Simulation summary

compound, space group, case, method, result, observed
YBi2O4Cl, "P4/mmm, #123", -, HSE06@PBE, calculated smallest direct gap 2.817 eV, -
Cd2Mn3O8, "C2/m, #12", on the lattice of Zn2Mn3O8, GGA-PBEsol, calculated E_gap 0.70 eV, -
rhombohedral Sb, -, -2.4% biaxial strain in the (0001) plane, GGA-PBEsol, calculated E_gap 0.00 eV, unstrained Sb (amorphous): band gap = 0.1 eV
MgCr2O4, "I4_1/amd, #141", +1% biaxial strain in the (001) plane, GGA-PBEsol, calculated E_gap 1.37 eV, "MgCr2O4 (Fd-3m): optical gap = 1.95 eV (nanostructure, diffuse reflectance)"
zinc-blende HgSe, F-43m, +1.5% biaxial strain in the (001) plane, r²SCAN, mean atomic volume 29.9 Å3/atom, unstrained HgSe (F-43m): volume = 28.07 Å³/atom (diffraction)
wurtzite AlN, "P6_3mc, #186", +2% uniaxial strain along [11-20], GGA-PBEsol, hole effective mass m_h* harmonically averaged over directions 0.650 m_e; strain-induced change in total energy 3.918 meV atom⁻¹; uniaxial stress σ (positive in tension) 6.024 GPa, -
Ba3TiO5, "I4/mcm, #140", +1% biaxial strain in the (110) plane, PET-OMAD-S+D3(BJ) (machine-learned potential), mean atomic volume 16.9 Å3/atom, -
CdSiO3, "C2/m, #12", -4.5% biaxial strain in the (100) plane, GGA-PBE, CBM effective mass 0.46 m_e, -